the La-Zn-Al compound LaZn$_3$Al (I4mm) (ε_[110] = -0.8%, uniaxial) was studied in GGA-PBEsol, where its density of states within about 0.2 eV of the Fermi level equals 0.442 states/eV per atom, its energy relative to the unstrained cell equals 0.454 meV/atom and its uniaxial stress, positive in tension equals -0.837 GPa. Tl2CuNiCl6 (P-3m1) was studied in r²SCAN (remark: doubtful), where its net magnetic moment equals 0.30 μB/atom. Within SCAN+rVV10, AgSmS2 (R-3m) is found to have a density of states within about 0.2 eV of the Fermi level of 1.389 states/eV per atom, a mean Fermi velocity of 0.571 10⁵ m/s, a spin polarisation near the Fermi level of 94.98 % and a largest spin moment on one atom of 5.127 μB. Within BLYP, lanthanum arsenate (I4$_1$/amd) (-3% (001) biaxial strain, out-of-plane dimension fixed) is found to have a theoretical band gap of 4.33 eV. UPd2Ge2 (I4/mmm) was studied in GGA-PBEsol (remark: not the ground state), where its density equals 11.28 g/cm³, its mean distance to the nearest neighbour equals 2.579 Å, its lattice constant a equals 4.097 Å, its lattice constant c equals 10.45 Å and its mean distance from the Pd site to its 4 nearest neighbours equals 2.492 Å. Experiment gives it a = 4.2, c = 10.23 Å (ThCr2Si2 type). Within PET-OMat-S+D3(BJ) (machine-learned potential), rhombohedral arsenic telluride ((0001)-plane biaxial strain: +0.75%) is found to have a volume of 27.3 Å³/atom. When unstrained As2Te3 (C2/m) is measured, the volume is 28.35 Å³/atom (300 K, diffraction). the Pt-Co-Pd-Ni compound PtCo$_2$PdNi$_4$ (Pmmm) (ε_[100] = +1%, uniaxial) was studied in MS-PBEl (remark: doubtful: the cells may be in different spin or electronic states, so their differences needn't come from the stated change), where its density of states within about 0.2 eV of the Fermi level equals 0.926 states/eV per atom, its spin polarisation near the Fermi level equals -69.48 % and its largest spin moment on one atom equals 2.037 μB. Within GGA-PBEsol, Rb$_2$CrCl$_2$Br$_2$ (I4/mmm) (spin-polarized, FM) is found to have a volume of 29.2 Å³/atom.